First-principles data

| Crystal | Space group | Case | measured | Functional | Remark | Result |
|---|---|---|---|---|---|---|
| W4SSe7 | Pm, no. 6 | iodine at the selenium position (I_Se) (site 2 of 7), on 1 of 14 sublattice sites | - | r2SCAN+D3(BJ) | - | unit cell dimension a 5.691 Å; lattice constant b 3.287 Å; unit cell dimension c 13.13 Å; mean dopant–neighbour distance over the 3 closest atoms 2.789 Å; lattice volume change on a per-atom basis 1.309 % |
| HfSiGeN4 | Cm, no. 8 | - | - | GGA-PBEsol | - | volume 10.7 Å³/atom |
| CuAl3(10-10) surface | P-3m1, no. 164 | film 9.7 angstroms in thickness | - | GGA-PBEsol | - | average nearest-neighbour interatomic distance 2.546 Å; extent of the slab's atomic coordinates along the surface normal 7.345 Å; shortest nearest-neighbor distance 2.470 Å |
| RuCo5Ni | Cm, no. 8 | - | - | SevenNet-l3i5 (machine-learned potential) | - | volume 11.1 Å³/atom |
| W3Al | Immm, no. 71 | - | - | r²SCAN | - | electronic DOS in a window of about ±0.4 eV centered on the Fermi energy 0.572 states/eV per atom |
| Li2TaNbO6 | R3, no. 146 | neutral antisite niobium on the tantalum sublattice (Nb_Ta), 40-atom host supercell, chemical potentials taken from the elemental phases | - | GGA-PBEsol | - | formation energy 0.44 eV |
| InGaPAs | I212121 | Si substituting for As, 1 in 8 | - | r²SCAN | - | substitution energy E_sub 1.75 eV |
| silicon-I | - | - | volume 20.02 Å³/atom (diffraction) | PET-OMat-S (machine-learned potential) | - | volume 20.4 Å³/atom |
| LiOH (lithium hydroxide) | P4/nmm, no. 129 | manganese at the lithium position (Mn_Li), -1% biaxial strain in the (001) plane, 1/8 doping | - | PBE+D3(BJ) | - | unit cell dimension a 3.471 Å; unit cell dimension c 4.137 Å; mean dopant–neighbour distance over the 4 closest atoms 2.062 Å; lattice volume change on a per-atom basis 0.731 % |
| InGaS2 | P3m1, no. 156 | - | - | PET-MAD-S 1.6+D3(BJ) (machine-learned potential) | - | Hill-averaged shear modulus GH 20.19 GPa; Hill Young's modulus EH 51.05 GPa; c11 95.53 GPa; c12 32.64 GPa; c13 13.04 GPa; c33 45.35 GPa |
| Bi2Se3 (bismuth selenide) | Pnma, no. 62 | (100) slab, film 17.5 angstroms in thickness | - | HSE | - | EA 4.14 eV |
| Cu4Cl3Br | P3m1, no. 156 | selenium at the chlorine position (Se_Cl) (site 3 of 3), on 1 of 12 sublattice sites | - | PET-MAD-S 1.6 (machine-learned potential) | - | substitution energy E_sub 0.75 eV |
| ZrVCo2Si2 | Pmn2_1, no. 31 | - | - | MACE-MPA-0 (machine-learned potential) | - | bulk modulus B0 184 GPa |
| ZnWO4 | P2/c | N substituting for O (3-fold site), 12.5% N | - | r²SCAN | - | net spin magnetization integrated over the cell 1 Bohr magnetons; largest local magnetic moment (spin contribution) 0.628 Bohr magnetons |
| Cd8S4TeSe3 | P3m1, no. 156 | - | - | Stillinger-Weber (force field) | - | c44 31.27 GPa; maximum phonon frequency at Γ (simulation cell) 359.0 cm^-1; mixing enthalpy with respect to P3m1 Cd2SSe and P3m1 Cd2STe 2.480 meV atom⁻¹; Hill-averaged Poisson ratio 0.248; longitudinal sound speed in the polycrystalline material 4.329 km s⁻¹; polycrystalline transverse sound velocity 2.505 km s⁻¹ |
| Cs2Os4O11N | P1, no. 1 | pair in the close arrangement | - | r2SCAN+SOC | doubtful: it includes the strain energy of another functional's geometry | pair association energy (negative favors association) 0.250 eV |
| zinc-blende cadmium telluride(110) surface | - | film 11.7 angstroms in thickness | CdTe (F-43m): band gap 1.4 eV (p-type electrode) | PBE0@PBE | - | calculated electronic band gap 2.57 eV |
| KO4Br(001) surface | I4_1/a, no. 88 | film 6.5 angstroms in thickness | - | GGA-PBEsol | - | surface energy σ 0.11 J m⁻² |
| ThCu2Si2 | P4/nmm | (100) surface, 6.1 Å film | - | GGA-PBEsol | - | surface energy σ 1.68 J m⁻² |
| phi-AgIn2 | - | neutral antisite indium on the silver sublattice (In_Ag), in the silver-rich limit, using a cell of 24 atoms | - | GGA-PBE | - | formation energy 0.51 eV |
| BiSbSeTe2 | C2/m, no. 12 | nanosheet, 1-layer | - | PET-OMat-S+D3(BJ) (machine-learned potential) | - | formation enthalpy -0.18 eV/atom |
| In2Al5AsSb3P3 | Cm, no. 8 | - | - | GGA-PBEsol | - | formation enthalpy -0.26 eV/atom |
| CdIn2S4 (cadmium indium sulfide) | I-4, no. 82 | - | CdIn2S4 (spinel, Fd-3m): density 4.934 g/cm³ (calculated from X-ray cell) | r²SCAN | - | theoretical density 4.263 g/cm3; average nearest-neighbour interatomic distance 2.489 Å; unit cell dimension a 5.728 Å; unit cell dimension c 11.17 Å; average distance d_avg from S to the 3 nearest atoms 2.503 Å |
| SnSi5 | Pm, no. 6 | - | - | PBE0@PBE | - | calculated electronic band gap 1.39 eV |
| WMoSe3Te | P3m1, no. 156 | arsenic at the tellurium position (As_Te), on 1 of 4 sublattice sites | - | rev-vdW-DF2 | - | unit cell dimension a 3.348 Å; unit cell dimension c 13.22 Å; mean dopant–neighbour distance over the 3 closest atoms 2.568 Å; lattice volume change on a per-atom basis -1.331 % |
| rhombohedral antimony(0001) surface | - | film 14.7 angstroms in thickness | - | GGA-PBEsol | - | surface energy σ 0.28 J m⁻² |
| AlCu(100) surface | C2/m, no. 12 | film 12.9 angstroms in thickness | - | GGA-PBE | - | electronic DOS in a window of about ±0.2 eV centered on the Fermi energy 0.295 states/eV per atom |
| YSc7In4N12 | I4mm, no. 107 | - | - | GGA-PBEsol | - | effective mass of electrons 0.23 m_e |
| SnSiC2 | P6_3mc, no. 186 | - | - | PET-OMat-S (machine-learned potential) | - | formation enthalpy 0.40 eV/atom |
| 3C-silicon carbide | F-43m, no. 216 | germanium at the carbon position (Ge_C), on 1 of 16 sublattice sites | undoped SiC (3C, F-43m): band gap 2.36 eV (300 K) | GLLB-SC | - | calculated max. energy gap near EF 1.117 eV; calculated E_LUMO − E_HOMO 1.117 eV |
| monoclinic HfO2 | P21/c | (010) surface, 10.3 Å film | - | GGA-PBEsol | - | E_vac − E_VBM 3.52 eV |
| YInO3 (yttrium indium oxide) | R3c, no. 161 | - | YInO3 (P63cm): volume 13.86 Å³/atom (diffraction) | SevenNet-0 (machine-learned potential) | - | volume 14.1 Å³/atom |